First-principles data

* Ta2W3Mo2 in R-3m, -1% biaxial strain in the (0001) plane: GGA-PBEsol V/N 15.9 Å³ per atom
* Mg3Cd2Zn3O8 in Cm, at 6 GPa: GGA-PBEsol V/N 12.3 Å³ per atom
* Rb5AuO2Se in #123: MACE-MPA-0 (machine-learned potential) V/N 33.0 Å³ per atom
* Sc2YSe in #160: GGA-PBEsol V/N 24.4 Å³ per atom
* TiCrP in #189, ε_biax = +2.4% in the (0001) plane: HSE V/N 12.8 Å³ per atom [experimental value: unstrained TiCrP (P-62m): volume 12.96 Å³/atom (diffraction)]
* TaTi2S2Se4 in #8: r2SCAN+D3(BJ) V/N 21.1 Å³ per atom
* Co5Al in #189, ε_biax = -1% in the (0001) plane: GGA-PBEsol V/N 10.6 Å³ per atom
* PbSnGePAs in #1: PET-MAD-S 1.6 (machine-learned potential) V/N 26.9 Å³ per atom
* ordered HfV3Si0.5Ge1.5 in #5: PET-OMat-S (machine-learned potential) V/N 15.4 Å³ per atom
* PbZrSe3 in Amm2: GGA-PBEsol V/N 28.9 Å³ per atom
* Ta5Fe in #65, opposite spins on successive (110) layers: r²SCAN V/N 16.9 Å³ per atom
* MgLa2O4 in #64: SCAN V/N 13.6 Å³ per atom
* CoIn8 in #189, ε_biax = +1.5% in the (0001) plane: PET-OMat-S (machine-learned potential) V/N 24.8 Å³ per atom
* ZrTi4Ir in #12, ε_biax = +1.5% in the (001) plane: r²SCAN V/N 17.6 Å³ per atom
* In7GaSb8 in P-4m2, -1.6% uniaxial strain along [110]: DFT-LDA V/N 32.9 Å³ per atom
* V3Re2Al in P4/mmm: r2SCAN+rVV10 V/N 13.9 Å³ per atom